{"compound": "orthorhombic magnesium copper fluoride (MgCuF₄)", "space_group": "Cmmm, #65", "method": "PET-OMat-S (machine-learned potential)", "atomic volume [Å3/atom]": 11.5}
{"compound": "hexagonal AlB₅N₆", "space_group": "P-6m2, #187", "method": "HSEsol", "theoretical E_g (direct) [eV]": 3.933}
{"compound": "monoclinic Cd₃S₂Se", "space_group": "P2/m, #10", "system": "-2.4% (001) biaxial strain", "method": "DFT-r2SCAN", "remark": "doubtful: the gap is so narrow that the bands may be crossed or inverted", "theoretical E_g (direct) [eV]": 0.365}
{"compound": "hexagonal yttrium palladium boride (YPd₄B)", "space_group": "P6/mmm, #191", "method": "PET-OMat-S (machine-learned potential)", "K_0 [GPa]": 137}
{"compound": "PdTe2", "space_group": "P-3m1", "system": "at 3 GPa", "method": "optB88-vdW", "atomic volume [Å3/atom]": 25.2, "observed": "PdTe2 (P-3m1) at ambient pressure: volume = 23.90 Å³/atom (113 K, diffraction)"}
{"compound": "titanium nitride", "system": "at the lattice parameters of InN", "method": "PET-OMAD-S (machine-learned potential)", "remark": "without LO-TO splitting", "highest-frequency Γ mode without LO–TO splitting [cm⁻¹]": 271}
{"compound": "orthorhombic boron nitride", "space_group": "Fmm2, #42", "method": "DFT-PBEsol", "theoretical VBM–CBM gap [eV]": 3.31, "observed": "BN (hexagonal, P63/mmc): band gap = 5.8 eV (298 K)"}
{"compound": "matlockite (ClFPb)", "space_group": "P4/nmm, #129", "system": "-3% (100) biaxial strain, out-of-plane dimension fixed", "method": "DFT (LDA)", "strain energy [meV/atom]": 17.16, "average in-plane normal stress (+ tensile, − compressive) [GPa]": -5.234}
{"compound": "rhombohedral scandium bismuth manganese oxide (ScBi₂MnO₆)", "space_group": "R3, #146", "method": "SevenNet-l3i5 (machine-learned potential)", "remark": "without LO-TO splitting", "highest-frequency Γ mode without LO–TO splitting [cm⁻¹]": 586}
{"compound": "orthorhombic barium calcium zirconium oxide (BaCaZr₂O₆)", "space_group": "Imm2, #44", "method": "HSE06@PBE", "theoretical VBM–CBM gap [eV]": 5.62}
{"compound": "orthorhombic GeSi₇TaW₃", "space_group": "Imm2, #44", "method": "SevenNet-0 (machine-learned potential)", "formation enthalpy [eV atom⁻¹]": -0.36}
{"compound": "hexagonal Th-Hg compound ThHg₂", "space_group": "P6₃/mmc, #194", "system": "-2.4% (10-10) biaxial strain", "method": "DFT-PBEsol", "atomic volume [Å3/atom]": 24.4, "observed": "unstrained ThHg2 (P63/mmc): volume = 24.96 Å³/atom (diffraction)"}
{"compound": "trigonal Ga₂In₂S₂SeTe", "space_group": "P3, #143", "method": "PBE+D3(BJ)", "relative energy vs. P31m ordering [meV/atom]": -0.013}
{"compound": "monoclinic Ni-Au-In compound NiAuIn₂", "space_group": "P2/m, #10", "system": "+1.5% (100) biaxial strain", "method": "DFT-r2SCAN", "D(E) averaged from about 0.4 eV below to about 0.4 eV above E_F [states/eV per atom]": 0.362}
{"compound": "tetragonal tin lead silicide (SnPbSi₆)", "space_group": "P-42m, #111", "method": "SevenNet-l3i5 (machine-learned potential)", "K_0 [GPa]": 56}
{"compound": "cubic perovskite rubidium magnesium fluoride", "space_group": "Pm-3m, #221", "method": "HSE06@PBE", "theoretical VBM–CBM gap [eV]": 9.59}